vacancy-ordered double perovskite Cs₂TeI₆ by revTPSS -> lattice parameter a 11.904 angstrom; vs experiment: a = 11.7 Å (K2PtCl6 type, X-ray powder diffraction)
orthorhombic Rb₂CuVS₄ (Fddd, #70) by vdW-DF3-opt2 -> lattice parameter a 5.410 angstrom, cell parameter along the b axis 13.156 angstrom, c-axis lattice parameter 23.063 angstrom; vs experiment: a = 5.448, b = 13.31, c = 23.431 Å (X-ray diffraction, on the paper's own axes)
NaCl-type CeS by vdW-DF2 -> lattice parameter a 5.967 angstrom; vs experiment: a = 5.778 Å (cubic)
tetragonal Ba₉SrTi₁₀O₃₀ (P4, #75) by RPBE -> lattice parameter a 8.882 angstrom, c-axis lattice parameter 8.931 angstrom